DFT results

- hexagonal ErNiSn [P6₃mc, #186]: r2SCAN energy of formation -0.67 eV/atom
- cubic NaPb₄O₈ [F-43m, #216]: a learned potential, on a structure that the potential relaxed and DFT didn't volume by a learned potential, on a structure that it relaxed and DFT didn't 16.32 Å³ per atom, formation energy by a learned potential, on a structure that it relaxed and DFT didn't -0.951 eV per atom, energy above rivals by a learned potential, on a structure that it relaxed and DFT didn't 138 meV per atom
- orthorhombic Rb₂LiAlAs₂ [Ibam, #72], (010) facet: HSE06, as a correction to r2SCAN+rVV10 ionisation energy by HSE06 1.83 eV, electron affinity by HSE06 at the most stable face -0.68 eV
- orthorhombic Sc₃C₂ [Fddd, #70]: r2SCAN energy of formation -0.61 eV/atom
- monoclinic SrMn₁₅TeS₁₅ [Cm, #8]: HSE06 density 4.22 g/cm³
- monoclinic Ba₂AgIn₃ [Cm, #8]: r2SCAN volume 31.7 Å³/atom
- trigonal ScTa₂O₆ [P321, #150]: r2SCAN density 8.05 g/cm³, energy above competing phases 101 meV/atom, cohesive energy 7.29 eV/atom, states at Fermi level 0.33 per eV per atom
- rhombohedral Ca₄Sn₃Te₇ [R-3m, #166]: r2SCAN+rVV10 bulk modulus 44 GPa
- orthorhombic ZrTaN₃ [Pnma, #62], interstitial H: a hydrogen-like model (on r2SCAN's band mass) (remark: a hydrogen-like estimate) defect's donor level, below the conduction-band bottom 0.03 eV, defect's deepest level, from the nearer band edge 0.03 eV
- orthorhombic LiBaAlAs₂ [Fddd, #70]: the study of doping limits (r2SCAN, against HSE06's band edges) p-type doping limit above the valence-band top 0.09 eV, n-type doping limit below the conduction-band bottom -0.21 eV
- triclinic Sr₄Mg₂WTeO₁₂ [P-1, #2], (120) facet: r2SCAN+rVV10 ionization energy 6.23 eV
- ThCr2Si2-type ScCo₂Si₂, (100) facet: r2SCAN adsorption energy of whole CH4 in r2SCAN -0.18 eV
- orthorhombic Na₂B₅C₂N₃ [C222₁, #20]: r2SCAN net moment 0.00 μB/atom
- orthorhombic Sc₄Cr₅MoO₂₄ [Cmm2, #35], (010) facet: r2SCAN+rVV10 semilocal ionisation energy 9.00 eV, semilocal electron affinity 6.90 eV
- tetragonal CaLaMgPN₄ [I-4, #82]: an estimate of Ce³⁺'s light (PBEsol ΔSCF and a learned potential's force constants) estimated Stokes shift of Ce³⁺ 0.32 eV, estimated width of each of Ce³⁺'s two emission bands at 300 K 224 meV
- hexagonal In₈W₇Se₁₄S₈ [P-6, #174]: r2SCAN shear modulus 14 GPa, Young's modulus 35 GPa